Simulation summary

## GaIn2As3 [Imm2], strained +6.75% in shear between [001] and [100]
PET-OMat-S (machine-learned potential) results
energy relative to the unstrained cell: 14.55 meV/atom
shear stress: 2.510 GPa

## Zn3S2Se [P3m1]
DFT (LDA) results
volume: 20 Å³ per atom

## CoAs [Pnma], +3% biaxial strain in the (001) plane, other dimensions held
PW91 results
calculated band gap: 0.0 eV
expt.: unstrained CoAs (Pnma): band gap 0 eV (metallic, no gap)

## Hf3ZrO8 [Pmm2], +3% biaxial strain in the (010) plane
r²SCAN+rVV10 results
remark: doubtful
mean electron mass: 1.14 electron masses

## NbHfO4 [P-4m2], ε_[100] = -3%, uniaxial
DFT-PBEsol results
density of states within about 0.2 eV of the Fermi level: 0.659 states/eV per atom
energy relative to the unstrained cell: 9.195 meV/atom
uniaxial stress, positive in tension: -8.880 GPa

## AlGaO3 [Pm-3m]
SevenNet-l3i5 (machine-learned potential) results
shear modulus (Hill average): 45.56 GPa
Young's modulus (Hill average): 126.3 GPa
elastic constant C11: 249.5 GPa
elastic constant C12: 153.6 GPa
elastic constant C44: 44.03 GPa
Poisson's ratio (Hill average): 0.387

## B2PN, 2D sheet, uniaxial strain εxx = -1.6%, x ∥ shortest lattice vector
DFT-HSE06 results
calculated band gap: 2.5 eV

## Sc2O3 [C2/m], ε_[001] = -2.4%, uniaxial
DFT-PBEsol results
calculated smallest direct gap: 3.842 eV
expt.: unstrained Sc2O3 (bixbyite, Ia-3): band gap 6.3 eV

## Cd2LiGe [F-43m]
PET-OMAD-S (machine-learned potential) results
volume: 19 Å³ per atom

## SnSiO4 [Cmmm], (010) biaxial strain, ε = +0.5%
DFT-PBEsol results
lattice constant a: 6.311 Å
lattice constant b: 6.429 Å
lattice constant c: 2.972 Å
density: 5.806 g/cm³
mean distance to the nearest neighbour: 1.848 Å
shortest distance from Sn to its first shell of neighbours: 2.031 Å

## Sn2Hg4S5Te [P3m1], under 1 GPa pressure
DFT-r2SCAN results
density of states within about 0.4 eV of the Fermi level: 0.232 states/eV per atom

## In5P3As2 [R3m]
revPBE+D3(BJ) results
remark: doubtful: it includes the strain energy of another functional's geometry
energy of formation: -0.1 eV per atom